Simulation summary

pavonite (AgBi₃S₅); hybrid DFT (HSE06); theoretical smallest direct band-gap energy E_g,dir 1.20 eV; theoretical E_g (with SOC) 0.69 eV; crystallographic density D_x 6.57 g cm⁻³; energy above the convex hull of competing phases -1 meV/atom; vs lab value: band gap = 0.6 eV (polycrystal, 295 K, diffuse reflectance absorption edge), density = 6.8 g/cm³ (pycnometer)
Rb₂CdGeSe₄ [Fddd]; hybrid DFT (HSE06); theoretical smallest direct band-gap energy E_g,dir 2.97 eV; theoretical E_g (with SOC) 2.93 eV
CdC₄N₂H₄Cl₂ [C2/m]; hybrid DFT (HSE06); theoretical smallest direct band-gap energy E_g,dir 4.13 eV
K₂NaBP₂ [C2/m]; hybrid DFT (HSE06); theoretical smallest direct band-gap energy E_g,dir 2.60 eV
WSiO5 [Cc]; hybrid DFT (HSE06); theoretical smallest direct band-gap energy E_g,dir 4.60 eV; theoretical E_g (with SOC) 4.52 eV
La2Zr2O7 [Fd-3m]; hybrid DFT (HSE06); theoretical smallest direct band-gap energy E_g,dir 5.59 eV; theoretical E_g (with SOC) 5.56 eV
CdInSbTe [R3m]; hybrid DFT (HSE06); theoretical smallest direct band-gap energy E_g,dir 0.81 eV; theoretical E_g (with SOC) 0.54 eV
BaGeN₂ [Cmce], no spin; r2SCAN+rVV10; theoretical smallest direct band-gap energy E_g,dir 2.66 eV
In₂SeS [P3m1]; hybrid DFT (HSE06); theoretical smallest direct band-gap energy E_g,dir 1.88 eV; theoretical E_g (with SOC) 0.94 eV
SiPN3 [Cc]; hybrid DFT (HSE06); theoretical smallest direct band-gap energy E_g,dir 5.91 eV
orthorhombic Lu₂W₃O₁₂; hybrid DFT (HSE06); theoretical smallest direct band-gap energy E_g,dir 6.29 eV
CdClF [R3̄m]; hybrid DFT (HSE06); theoretical smallest direct band-gap energy E_g,dir 4.60 eV
Ti3Sb4O12 [Ccc2]; hybrid DFT (HSE06); theoretical smallest direct band-gap energy E_g,dir 3.64 eV; theoretical E_g (with SOC) 3.62 eV; crystallographic density D_x 5.25 g cm⁻³; energy above the convex hull of competing phases 84 meV/atom
VS2Cl2 [P-1]; hybrid DFT (HSE06); theoretical smallest direct band-gap energy E_g,dir 2.66 eV
Ba₃Ga₃N₅ [C2/c]; hybrid DFT (HSE06); theoretical smallest direct band-gap energy E_g,dir 2.59 eV
Sr₂Cu₂ZrSe₅ [C2/m]; hybrid DFT (HSE06); theoretical smallest direct band-gap energy E_g,dir 0.83 eV; theoretical E_g (with SOC) 0.50 eV
KLaSiS₄ [P2₁]; hybrid DFT (HSE06); theoretical smallest direct band-gap energy E_g,dir 3.82 eV
Hg₃BeS₄ [I4̄2m]; DFT-PBEsol; theoretical smallest direct band-gap energy E_g,dir 0.43 eV
BaTeS₃ [Pnma]; hybrid DFT (HSE06); theoretical smallest direct band-gap energy E_g,dir 2.95 eV; theoretical E_g (with SOC) 2.68 eV
MgSnAsP [I2₁2₁2₁]; hybrid DFT (HSE06); theoretical smallest direct band-gap energy E_g,dir 1.72 eV; theoretical E_g (with SOC) 1.66 eV
α-YSF; hybrid DFT (HSE06); theoretical smallest direct band-gap energy E_g,dir 2.28 eV; theoretical E_g (with SOC) 2.23 eV
Ac₃AlS₆ [Cmc2₁]; hybrid DFT (HSE06); theoretical smallest direct band-gap energy E_g,dir 3.35 eV
CeCrSbO₆ [P3̄1c]; r2SCAN+U; theoretical smallest direct band-gap energy E_g,dir 1.09 eV
Rb₂ZnSnTe₄ [I4̄]; hybrid DFT (HSE06); theoretical smallest direct band-gap energy E_g,dir 1.97 eV; theoretical E_g (with SOC) 1.82 eV; crystallographic density D_x 4.44 g cm⁻³; energy above the convex hull of competing phases 17 meV/atom
Sr(SH)Br [P6₃mc]; hybrid DFT (HSE06); theoretical smallest direct band-gap energy E_g,dir 5.11 eV
ZnAlAsSe [R3m]; hybrid DFT (HSE06); theoretical smallest direct band-gap energy E_g,dir 2.48 eV
MgVO2 [R-3m]; hybrid DFT (HSE06); theoretical smallest direct band-gap energy E_g,dir 3.46 eV; crystallographic density D_x 4.65 g cm⁻³; energy above the convex hull of competing phases -7 meV/atom
infinite-layer SrCuO₂; r2SCAN+U; theoretical smallest direct band-gap energy E_g,dir 1.34 eV; vs lab value: SrCuO2 (Cmcm): optical gap = 1.42 eV (roughly, for light polarised along the Cu–O chains, at 300 K, by optical absorption and photoreflectance, on a single crystal)
Sb₂TeSe₂ [R3m]; hybrid DFT (HSE06); theoretical smallest direct band-gap energy E_g,dir 0.65 eV; theoretical E_g (with SOC) 0.33 eV
CdZn₂Se₃ [Cc]; hybrid DFT (HSE06); theoretical smallest direct band-gap energy E_g,dir 2.07 eV
TlLaP₂S₆ [P2₁/c]; HSEsol; theoretical smallest direct band-gap energy E_g,dir 3.52 eV; theoretical E_g (with SOC) 3.42 eV; crystallographic density D_x 4.15 g cm⁻³; energy above the convex hull of competing phases -24 meV/atom
Hf₃SiO₈ [I4̄2m]; hybrid DFT (HSE06); theoretical smallest direct band-gap energy E_g,dir 6.58 eV; theoretical E_g (with SOC) 6.31 eV